Simulation summary

Crystal & Space group & Case & Theory & Remark & Result & experiment \\
\hline
Zr2HfS6 & P-3m1, #164 & - & PBEsol & - & atomic volume 18.4 Å^3/atom & - \\
SnPdAg2 & Pm, #6 & - & MACE-MPA-0 (machine-learned potential) & - & formation energy per atom -0.18 eV/atom & - \\
TiWRe2Te8 & Pm, #6 & - & r2SCAN+rVV10 & - & mean density of states in a window of roughly ±0.4 eV centred on EF 0.404 states/eV per atom & - \\
ordered Mg0.375Zn0.625O & P3m1, #156 & +1% uniaxial strain along [1-100] & rigid-ion Morse (force field) & - & atomic volume 11.8 Å^3/atom & - \\
PdPtCoFe9 & Pm, #6 & - & PBEsol & - & a-axis length 5.004 Å; lattice parameter b 4.025 Å; c 7.144 Å; D_calc 9.967 g cm⁻³; mean distance to the closest neighbouring atom 2.456 Å; ∠(a, c) of the conventional cell 92.08 deg & - \\
Tl2Te5 & I4/m, #87 & - & r2SCAN+rVV10 & - & Hill-averaged shear modulus GH 14.39 GPa; Hill-averaged Young's modulus 35.03 GPa; elastic constant C11 41.14 GPa; elastic constant C12 6.68 GPa; elastic constant C13 10.50 GPa & - \\
β-NaS & P63/mmc & at 2 GPa & optB88-vdW & - & direction-averaged hole mass mh (harmonic mean) 0.919 m0 & - \\
AlGa2B2N5 & Imm2, #44 & -2.4% biaxial strain in the (001) plane & rVV10 & - & calculated band-gap energy 2.90 eV & - \\
Ca2ZnN2 & I4/mmm & - & PBE & doubtful & static dielectric constant 16.1 & - \\
SnAl2Ga2O8 & C2/m, #12 & -1% biaxial strain in the (100) plane & r²SCAN & - & a-axis length 12.04 Å; lattice parameter b 3.024 Å; c 9.372 Å; D_calc 5.093 g cm⁻³; mean distance to the closest neighbouring atom 1.832 Å; shortest Ga–neighbor distance in the first coordination shell 1.915 Å & - \\
Sn5Ge & Cm, #8 & +1.2% biaxial strain in the (010) plane & GFN1-xTB (tight binding) & - & atomic volume 32.4 Å^3/atom & - \\
La2PtAuAl6 & Cm & at 4 GPa & PBE & doubtful & mean density of states in a window of roughly ±0.2 eV centred on EF 0.369 states/eV per atom & - \\
GaTe & - & nanosheet, -1% biaxial strain in its plane & PET-MAD-S 1.6 (machine-learned potential) & without LO-TO splitting & highest optical phonon frequency at Γ 292 cm⁻¹ & - \\
Sn6Mn6Y & P6/mmm, #191 & +1.2% uniaxial strain along [0001] & PBE & - & a-axis length 5.443 Å; c 9.098 Å; D_calc 8.045 g cm⁻³; mean distance to the closest neighbouring atom 2.774 Å; shortest Mn–neighbor distance in the first coordination shell 2.721 Å; longest Mn bond length in the first coordination shell 2.827 Å & unstrained Sn6Mn6Y (P6/mmm): a = 5.536, c = 9.015 Å (X-ray diffraction) \\
Ga2InBiO6 & R3, #146 & - & PBEsol & - & direction-averaged hole mass mh (harmonic mean) 2.019 m0 & - \\
rock salt TlCl & Fm-3m, #225 & - & PBE & - & electron effective mass 0.37 m0 & TlCl (Pm-3m): electron mass 0.56 m_e (polaron mass, low temperature, cyclotron resonance) \\
TiSi3C4 & P3m1, #156 & - & GFN1-xTB (tight binding) & without LO-TO splitting & highest optical phonon frequency at Γ 779 cm⁻¹ & - \\
VWN2 & Pmm2 & +1.6% biaxial strain in the (001) plane & PBEsol & - & atomic volume 9.5 Å^3/atom & - \\
ordered W0.25Mo0.75S2 & P-6m2, #187 & - & rVV10 & - & formation energy per atom -0.95 eV/atom & - \\
rock-salt BaSe & Fm-3m & - & r²SCAN & - & Hill-averaged Poisson ratio 0.249; vL (polycrystal) 3.785 km/s; aggregate shear-wave velocity VS 2.189 km/s; Debye temperature from elastic constants 216.8 K & - \\
Co3Pt3Nb2 & P-4m2, #115 & - & LDA & - & mean density of states in a window of roughly ±0.2 eV centred on EF 0.624 states/eV per atom; spin polarisation in the vicinity of the Fermi level -25.67 %; maximum local spin moment 0.336 Bohr magnetons & - \\
SnNaIBr2 & P4/mmm, #123 & - & PET-MAD-S 1.6 (machine-learned potential) & - & formation energy per atom -1.02 eV/atom & - \\
CrVRbO6 & Imma, #74 & - & vdW-DF-C09 & doubtful: it includes the strain energy of another functional's geometry & formation energy per atom -2.20 eV/atom & - \\
TiZrPb2O6 & Amm2, #38 & -0.75% biaxial strain in the (001) plane & MACE-MPA-0 (machine-learned potential) & - & atomic volume 14.9 Å^3/atom & - \\
RbKCl2 & P4/mmm & - & HSE06 & - & calculated direct band gap 6.197 eV & - \\
AlLi2 & Cmcm, #63 & - & r²SCAN & - & atomic volume 16.5 Å^3/atom & - \\
CuPt-ordered In2PAs & R3m & +0.5% uniaxial strain along [0001] & GFN1-xTB (tight binding) & without LO-TO splitting & highest optical phonon frequency at Γ 326 cm⁻¹ & - \\
BiSb3SeTe5 & R3m, #160 & -1.5% uniaxial strain along [1-100] & PET-MAD-S 1.6+D3(BJ) (machine-learned potential) & - & atomic volume 32.1 Å^3/atom & - \\
rhombohedral TiBaO3 & - & - & PBEsol & - & calculated band-gap energy 2.28 eV & TiBaO3 (P4mm): band gap 3.3 eV (n-type) \\
ordered Mg0.5Zn0.5O & P-4m2, #115 & - & PET-OMAD-S (machine-learned potential) & - & Hill-averaged shear modulus GH 41.91 GPa; Hill-averaged Young's modulus 113.4 GPa; elastic constant C11 205.1 GPa; elastic constant C12 72.87 GPa; elastic constant C13 114.0 GPa; elastic constant C33 149.5 GPa & - \\
HgBr & I4/mmm & - & LDA & - & calculated direct band gap 2.442 eV & - \\
Ga3AlO6 & Cm & +1.5% uniaxial strain along [001] & revPBE & - & calculated direct band gap 2.554 eV & Al0.5Ga1.5O3 (alloy, monoclinic beta, C2/m): band gap 5.15 eV (film, XPS energy loss onset) \\